{"formula": "Zn2SiGeSe6", "sg": "R3, rhombohedral", "xc": "r2SCAN+D3(BJ)", "theoretical VBM–CBM gap [eV]": 0.59}
{"formula": "Y2RuNi", "sg": "P4/mmm", "xc": "DFT-HSE06", "theoretical VBM–CBM gap [eV]": 0.00}
{"formula": "cesium titanium iodide", "sg": "Fm-3m, cubic", "xc": "DFT-r2SCAN", "theoretical VBM–CBM gap [eV]": 1.10, "measured": "optical gap 1.02 eV (powder, indirect optical onset)"}
{"formula": "Al7PAs4Sb2", "sg": "R3m, rhombohedral", "case": "with the lattice vectors of Ga7PAs4Sb2", "xc": "DFT-r2SCAN", "theoretical VBM–CBM gap [eV]": 0.85}